First-principles data

Al (Cmcm) was studied in DFT (PBE), where its mean atomic volume equals 17.7 Å³/atom. Experimentally, Al (Fm-3m) has a volume of 16.60 Å³/atom (diffraction).

Within AM05, ordered GaP0.6As0.4 (R3m) is found to have a calculated band gap Eg of 1.09 eV. When GaP0.6As0.4 (alloy, F-43m) is measured, the band gap is 2.1 eV (300 K).

ordered In1.5Al0.5O3 (R3) was studied in MACE-MPA-0 (machine-learned potential), where its bulk modulus B equals 165 GPa.

Within DFT (PBEsol), CdAl2O4 (Imma) is found to have a mean atomic volume of 10.6 Å³/atom.